Q: What does PET-OMAD-S (machine-learned potential) give for Hf2TaC3 in P-3m1?
A: The formation energy is -0.95 eV/atom.

Q: What does TASK give for LaYAl2O6 in R32 (+2% uniaxial strain along [0001])?
A: The theoretical smallest direct gap is 5.844 eV.

Q: What does DFT-LDA give for ordered Sc0.5Al0.5N in I4_1/amd?
A: The energy relative to the R-3m structure is 48.06 meV/atom.

Q: What does DFT (PBE) give for Sr3ZrTi2O9 in P4/mmm (biaxially strained by +1.6% in the (001) plane)?
A: The volume is 13.4 Å³/atom.

In the lab, LiH (Fm-3m) shows a static permittivity of 12.9 (298 K, 7Li isotope).
Task: estimate the PBEsol+D3(BJ) result for B1 LiH.
Answer: static dielectric constant 12.9

Q: What does DFT (PBEsol) give for Ge2Si in I-4m2?
A: The hole mass (harmonic mean over directions) is 0.108 m_e.

Q: What does revPBE give for CsCl-type AlRu (remark: without LO-TO splitting)?
A: The highest zone-center phonon frequency is 311 cm-1.

Task: estimate the PET-OMAD-S (machine-learned potential) result for Na4CdTl3 in P-4m2 (remark: without LO-TO splitting).
Answer: highest zone-center phonon frequency 177 cm-1

Q: What does DFT (PBE) give for MgGeAs2 in Pna2_1?
A: The volume is 25.6 Å³/atom.

Task: estimate the PBE+D3(BJ) result for ordered WSe1.5Te0.5 in P-6m2 (ordered P3m1 structure with 9% unlike-atom pairs).
Answer: energy relative to the P3m1 order with 6% unlike pairs 0.696 meV/atom

Q: What does r2SCAN meta-GGA give for LiSc2Ga2 in P4/mbm (+2.4% biaxial strain in (100), no Poisson relaxation) (remark: doubtful: the k-mesh, or the interpolation on it, may be too coarse)?
A: The density of states within about 0.2 eV of the Fermi level is 0.712 states/eV per atom.

Q: What does PET-OMat-S (machine-learned potential) give for ordered Si0.5Sn0.5 in R3m (-1.5% biaxial strain in (0001), no Poisson relaxation)?
A: The energy relative to the unstrained cell is 4.810 meV/atom and the mean in-plane stress, positive in tension is -1.913 GPa.

Task: estimate the rev-vdW-DF2 result for Ge3Si2C3 in P3m1.
Answer: density of states within about 0.2 eV of the Fermi level 0.200 states/eV per atom

Task: estimate the HSEsol result for HfSiO4 in P-6m2 (biaxially strained by -1% in the (10-10) plane).
Answer: theoretical smallest direct gap 6.385 eV

When AgCuS (Pmc21) at ambient pressure is measured, the volume is 17.58 Å³/atom (13 K, diffraction).
Task: estimate the SevenNet-0 (machine-learned potential) result for AgCuS in P4/nmm (external pressure of 4 GPa).
Answer: volume 15.6 Å³/atom

Task: estimate the HSE06@PBE result for PbH2 in Pnma.
Answer: theoretical smallest direct gap 1.590 eV

Q: What does DFT-LDA give for ordered Ga0.5Al0.5As0.5Sb0.5 in Pmm2?
A: The formation energy is -0.26 eV/atom.

Task: estimate the PBE0 result for BaTiO2S in Pmm2 (biaxially strained by -2.4% in the (010) plane).
Answer: theoretical smallest direct gap 3.239 eV

Task: estimate the PET-MAD-S 1.6 (machine-learned potential) result for WMo6 in Fmmm.
Answer: lowest optical phonon at the zone centre (negative if imaginary) 57.86 cm⁻¹

Q: What does r²SCAN+D3(BJ) give for Ag4Cu3Al in Pmm2 (+3% biaxial strain in the (100) plane)?
A: The density of states within about 0.2 eV of the Fermi level is 0.314 states/eV per atom.

Task: estimate the DFT (PBEsol) result for Hf2CN in R-3m (uniaxial [0001] strain of +0.75%).
Answer: lattice constant a 3.217 Å, lattice constant c 31.71 Å, density 13.42 g/cm³, mean distance to the nearest neighbour 2.257 Å, shortest distance from N to its first shell of neighbours 2.251 Å and longest distance from N to its first shell of neighbours 2.315 Å

Task: estimate the HSE06@PBE result for a sheet of RbNbCl6.
Answer: electron affinity 4.76 eV

Task: estimate the HSE06 hybrid DFT result for GaAlBN3 in P3m1.
Answer: theoretical band gap 4.13 eV

Task: estimate the vdW-DF result for Sr2ZrSnO6 in Amm2 (remark: doubtful).
Answer: hole mass (harmonic mean over directions) 1.465 m_e